Benchmark for Bi7Ta3O18 (P1)

Volume
- expt.: 14.47 Å³/atom (293 K, diffraction)
- calculated, r2SCAN+rVV10: 14.33 Å³/atom
- calculated, hybrid DFT (HSE06): 14.81 Å³/atom
- calculated, DFT (r2SCAN): 14.66 Å³/atom